Simulation summary

compound, symmetry, case, experimental value, method, volume [Å³ per atom]
Mg2CoZn2Cu intermetallic, C2/m, -, -, optB86b-vdW, 14.6
CsKAuAs (cesium potassium gold arsenide), P21/m, at a pressure of 2 GPa, -, DFT-PBEsol, 29.5
SrAg2Al3 intermetallic, P6/mmm, -, -, DFT-PBEsol, 19.8
Mg6AuGa intermetallic, I4/mmm, -, -, optB86b-vdW, 20.0
WAu2Ag intermetallic, P4/mmm, -, -, DFT-HSE06, 16.8
spinel trisilicon tetranitride, -, -, "Si3N4 (P63/m): volume = 10.39 Å³/atom (200 K, diffraction)", MACE-MPA-0 (machine-learned potential), 8.5
Sc3Cu2Al intermetallic, P4/mmm, -, -, PET-OMat-S (machine-learned potential), 18.0
MoTi5N6, P4/mmm, -, -, GFN1-xTB (tight binding), 9.2
GePb3C3Sn, Amm2, -, -, DFT-PBEsol, 20.7
InAl2GaTeSe3, Cm, -, -, PET-OMat-S+D3(BJ) (machine-learned potential), 27.2
CaNiAgSi2 (calcium nickel silver silicide), I-4m2, -, -, HSE12s, 17.1
wolframite-type magnesium molybdate, -, biaxially strained by -2.4% in the (001) plane, "unstrained MgMoO4 (C2/m): volume = 13.23 Å³/atom (293 K, diffraction)", r2SCAN+rVV10, 10.4
BaAg2SiSe4, I-42m, -, -, DFT-HSE06, 26.5
HgSO4, Pmn21, -, volume = 12.59 Å³/atom (diffraction), DFT-r2SCAN, 12.8
TiSi3O8, Pmmm, -, -, DFT (LDA), 8.4
ScHf2Ir3 intermetallic, P4/mmm, -, -, AM05, 16.7